Calculated properties

## MoRu3Ni2 (No. 38), +2% uniaxial strain along [100]
HISS results
remark: doubtful: the k-mesh, or the interpolation on it, may be too coarse
density of states within about 0.2 eV of the Fermi level: 0.661 states/eV per atom

## Pd6Si (No. 123), at 6 GPa
GGA-PBEsol results
volume: 14.3 Å³ per atom

## Ni3Te4 (No. 166), at 5 GPa
r2SCAN meta-GGA results
lattice constant a: 3.709 Å
lattice constant c: 33.97 Å
density: 8.449 g/cm³
mean distance to the nearest neighbour: 2.557 Å
shortest distance from Te to its first shell of neighbours: 2.510 Å
longest distance from Te to its first shell of neighbours: 2.646 Å

## CoAu2NiIn (P3m1)
MACE-MPA-0 (machine-learned potential) results
lowest optical phonon at the zone centre (negative if imaginary): -30.10 cm⁻¹

## GeHfO3 (No. 221)
RPA@r²SCAN results
formation energy: -2.21 eV per atom

## NbAgGe2 (No. 129)
r2SCAN meta-GGA results
bulk modulus: 135 GPa

## HfTe5 (No. 63), +1.5% uniaxial strain along [001]
r²SCAN+D3(BJ) results
energy relative to the unstrained cell: 1.138 meV/atom
uniaxial stress, positive in tension: 0.787 GPa

## RhSnTe (No. 14), +1.5% biaxial strain in the (010) plane
GGA-PBEsol results
remark: doubtful: the gap is so narrow that the bands may be crossed or inverted
calculated smallest direct gap: 0.396 eV

## K2CdSiTe4 (Fmm2), +2.25% biaxial strain in the (010) plane
GGA-PBEsol results
remark: doubtful: the k-points may have missed a band edge, or a crossing of bands
mean electron effective mass: 0.50 electron masses

## C10H2I2O2S2 (No. 14)
r²SCAN+D3(BJ) results
remark: doubtful
hole mass (harmonic mean over directions): 1.440 m_e

## wurtzite HgS (P63mc)
PET-OMAD-S (machine-learned potential) results
formation energy: -0.19 eV per atom
experiment: HgS (P3121): formation enthalpy = -58.2 kJ/mol (298 K, red form)

## KH2PO3S (Cm), +2% biaxial strain in the (001) plane
GGA-PBEsol results
volume: 14.6 Å³ per atom
experiment: unstrained KH2PO3S (Cm): volume = 14.40 Å³/atom (293 K, diffraction)

## Co2Cu2Ni3 (No. 160)
GGA-PBEsol results
volume: 10.6 Å³ per atom

## Li2InNiF8 (Cmmm)
DFT-LDA results
remark: doubtful: it includes the strain energy of another functional's geometry
formation energy: -2.60 eV per atom

## Pb2MgSn2Te5 (R-3m)
r2SCAN meta-GGA results
mean electron effective mass: 0.15 electron masses

## Ta4Ru (I4/m)
HSE06 hybrid DFT results
lowest optical phonon at the zone centre (negative if imaginary): 133.1 cm⁻¹